DFT results

With DFT-r2SCAN, we obtain for monoclinic lead(II) tellurite (space group P2$_1$/m) a direction-averaged hole mass m$_h$ (harmonic mean) of 1.305 mₑ. Calculations on 4H-SiC (space group P63mc) (started as P63mc) with DFT-PBE yield a crystal density of 3.157 g/cm3, an average nearest-neighbor distance of 1.897 Å, an a-axis length of 3.099 Å, a c of 10.14 Å and a minimum nearest-neighbour distance for Si of 1.896 Å. When it is measured, the density is 3.21 g/cm³ (4-layer polytype, ceramic, sintered, mixed 4H/6H, powder with 0.6 wt% O) and a = 3.08 Å (4H, may contain about 1 at% Al, X-ray diffraction). With DFT-PBE, we obtain for tetragonal CaCu$_2$Ge$_2$ (space group I4/mmm) a V/N of 18 Å³ per atom. With DFT-PBEsol, we obtain for cinnabar-type cadmium(II) telluride (space group P3$_1$21) (remark: doubtful: the gap is so narrow that the bands may be crossed or inverted) a theoretical smallest valence-to-conduction band gap at the same k-point of 0.158 eV. In the lab, CdTe (β, F-43m) shows a band gap of 1.44 eV (300 K). Calculations on tetragonal HfS$_4$Sn (space group I4$_1$/a) with DFT (LDA) (remark: doubtful: it includes the strain energy of another functional's geometry) yield a ΔE$_f$ of -1.0 eV atom⁻¹. Calculations on orthorhombic MnTa (space group Pmmn) with revPBE (remark: not the ground state) yield a DOS near E$_F$ (about ±0.4 eV) of 1.232 states/eV per atom, a spin polarization near the Fermi level of -14.23 % and a maximum spin magnetic moment on a single atom of 2.545 μB. Calculations on Co2FeCd (space group Fm-3m) (on the lattice of Co2FeAl) with LDA (VWN) yield a DOS near E$_F$ (about ±0.2 eV) of 0.728 states/eV per atom, a mean Fermi speed of 2.694 10⁵ m/s, a spin polarization near the Fermi level of -46.80 % and a maximum spin magnetic moment on a single atom of 2.594 μB. Calculations on orthorhombic BeCd$_2$HgS$_4$ (space group Pmm2) with DFT-PBEsol yield an effective mass of electrons of 0.14 mₑ. Calculations on In2Sb2Se3Te3 (space group R3m) with PBE+D3(BJ) (remark: doubtful: the gap is so narrow that the bands may be crossed or inverted) yield a theoretical smallest valence-to-conduction band gap at the same k-point of 0.145 eV. With PBE+D4, we obtain for tetragonal GaInN$_2$ (space group P$\bar{4}$m2) (+3% uniaxial deformation along [110]) a theoretical bandgap of 0.2 eV. Experiment gives In0.5Ga0.5N (alloy, wurtzite, P63mc) a band gap of 1.75 eV (film, 295 K, optical absorption). With DFT-HSE06, we obtain for monoclinic HfO$_4$V (space group P2$_1$) (alternating spin-up and spin-down (010) planes) a theoretical smallest valence-to-conduction band gap at the same k-point of 2.674 eV and a maximum spin magnetic moment on a single atom of 1.007 μB. Calculations on rhombohedral Ge$_6$SiSn$_3$ (space group R3m) (biaxially strained by -0.5% in the (0001) plane) with DFT (LDA) yield a DOS near E$_F$ (about ±0.2 eV) of 0.040 states/eV per atom, a strain energy per atom of 0.575 meV per atom and an average in-plane stress (σ$_{xx}$ + σ$_{yy}$)/2 (tensile > 0) of -0.717 GPa. Calculations on NaSrIn3P4 (space group P-43m) (+1% biaxial strain in the (001) plane) with DFT-PBE yield a strain energy per atom of 1.138 meV per atom and an average in-plane stress (σ$_{xx}$ + σ$_{yy}$)/2 (tensile > 0) of 0.659 GPa. With PET-OMAD-S (machine-learned potential), we obtain for trigonal CdMgSe$_{10}$Zn$_8$ (space group P3m1) ((10$\bar{1}$0) biaxial strain, ε$_∥$ = +3%, ε$_⊥$ = 0) a strain energy per atom of 16.63 meV per atom and an average in-plane stress (σ$_{xx}$ + σ$_{yy}$)/2 (tensile > 0) of 3.612 GPa. With DFT-PBEsol, we obtain for monoclinic LuO$_7$Si$_2$Y (space group C2/m) a direction-averaged hole mass m$_h$ (harmonic mean) of 2.677 mₑ. Calculations on hexagonal C$_3$NbW$_2$ (space group P$\bar{6}$m2) (ordered, space group P3m1, 33% unlike pairs) with rSCAN yield a theoretical bandgap of 0.0 eV.